DFT results

## SbInO3 (Pnma)
HSE results
directionally averaged hole effective mass (harmonic mean): 2.230 m0

## WPtCd (P4/nmm), +3% biaxial strain in (001), no Poisson relaxation
r²SCAN results
N(E) within ~0.2 eV of EF: 0.520 states/eV per atom
ΔE vs. the undeformed cell: 39.52 meV per atom
average of the two in-plane principal stresses (tension taken as positive): 11.04 GPa

## CaYIr2Rh2 (Imm2)
GGA-PBEsol results
cell volume per atom: 17.3 Å^3/atom

## NbV2Fe3Ir3Ni3 (P-1)
GGA-PBEsol results
remark: doubtful
mixing energy relative to VFeIrNi and NbFeIrNi in the Pmmm structure: 11.03 meV per atom
Hill-averaged Poisson ratio: 0.271
polycrystalline P-wave velocity: 5.899 km/s
transverse sound velocity vt of the polycrystalline aggregate: 3.304 km/s
elastic Debye temperature θD: 474.2 K

## yttrium monosilicide (YSi) (P2_1/m)
HSEsol results
cell volume per atom: 21.1 Å^3/atom

## wurtzite-stannite Cu2CdSiSe4, +3% axial strain in the [010] direction
GLLB-SC results
computed smallest direct gap: 1.477 eV

## rock-salt zirconium(III) nitride, (111)-plane biaxial strain: -2.4%
AM05 results
cell volume per atom: 11.5 Å^3/atom
experiment: unstrained ZrN (Fm-3m): volume 11.99 Å³/atom (diffraction)

## Ti3Mo (P4/nmm)
EAM (force field) results
wavenumber of the lowest-lying optical phonon at the Brillouin zone centre (negative if imaginary): 88.13 cm^-1

## SrLa (P-3m1), at the lattice parameters of CaLa
GGA-PBEsol results
remark: doubtful
average electron speed at the Fermi level: 2.116 10⁵ m/s

## MgCd3SeTe3 (P3m1)
HSEsol results
conduction-band effective mass: 0.14 m0

## CdMn2ZrO6 (R3)
GW (G0W0 from r2SCAN) results
computed bandgap energy: 2.06 eV

## BaAuIn3 (I4mm), (110)-plane biaxial strain: +2%
PET-MAD-S 1.6 (machine-learned potential) results
cell volume per atom: 28.4 Å^3/atom

## Sc3HF2Br3I3 (Cm)
rVV10 results
remark: doubtful
conduction-band effective mass: 1.02 m0

## Ti3MoAl2C2 (P3m1)
r2SCAN+D3(BJ)-ATM+SOC results
formation energy: -0.71 eV/atom

## HfPdGa2 (P4/mmm)
HSE results
remark: without LO-TO splitting
top zone-centre optical mode: 216 cm^-1

## Ta2Ti3C2N3 (P3m1)
GGA-PBEsol results
net magnetization: 0.00 μB/atom

## Ga4TeSe2S (Pm)
MS2 results
remark: doubtful: it includes the strain energy of another functional's geometry
formation energy: -0.53 eV/atom

## Ag2CrInO4 (C2/m)
r2SCAN0 results
remark: not the ground state
largest local spin magnetic moment μ_spin: 2.925 Bohr magnetons

## inverse Heusler Mn2FeAl (F-43m), on the lattice of Mn2FeGa
GGA-PBEsol results
remark: doubtful
mean nearest-neighbor separation: 2.455 Å
avg. NN distance at the Al site (8 neighbors): 2.455 Å

## K2TlInBr4 (P2/m)
G0W0+BSE results
n at 589 nm including e–h interaction: 2.004

## Rb4CdP2 (R-3m)
GGA-PBEsol results
cell volume per atom: 39.1 Å^3/atom

## InGaSeTe (P3m1), (0001)-plane biaxial strain: -1%
LDA results
cell volume per atom: 27.9 Å^3/atom

## LaH2I (R-3m)
PET-MAD-S 1.6+D3(BJ) (machine-learned potential) results
cell volume per atom: 20.7 Å^3/atom

## KBiSe2 (R3m), at 4.5 GPa
r2SCAN+D3(BJ)-ATM results
computed bandgap energy: 1.49 eV
experiment: KBiSe2 (R-3m) at ambient pressure: band gap 1.09 eV (powder, diffuse reflectance)

## Ta2Nb2GeSi (P4mm)
r²SCAN results
cell volume per atom: 16.7 Å^3/atom

## SnZnSe2 (P63mc)
vdW-DF2 results
conduction-band effective mass: 0.21 m0

## Hg4SeTe3 (R3m)
GGA-PBEsol results
formation energy: -0.15 eV/atom

## Ag3Al (Cmmm)
GGA-PBEsol results
wavenumber of the lowest-lying optical phonon at the Brillouin zone centre (negative if imaginary): 37.79 cm^-1
electron-phonon mass enhancement parameter λ: 0.305
conduction-electron mean free path at 300 K: 17.41 nm

## TaIr5Al4 (P4/mmm)
GGA-PBEsol results
electron-phonon resistivity at 300 K: 4.8 uOhm cm

## Sr6SeSTe4 (C2/m)
MACE-MPA-0 (machine-learned potential) results
G_VRH: 22.07 GPa
Young's modulus (Voigt–Reuss–Hill average): 54.66 GPa
maximum zone-centre phonon frequency ω_max of the modelled cell: 188.7 cm^-1
mixing energy relative to Sr3SeTe2 and Sr3STe2 in the P-3m1 structure: 0.949 meV per atom
Hill-averaged Poisson ratio: 0.238
polycrystalline P-wave velocity: 3.764 km/s

## TaRuCo (P6_3/mmc)
HSE results
computed bandgap energy: 0.00 eV

## strontium magnesium tetrafluoride (SrMgF4) (I4_1/a)
GGA-PBEsol results
remark: without LO-TO splitting
top zone-centre optical mode: 503 cm^-1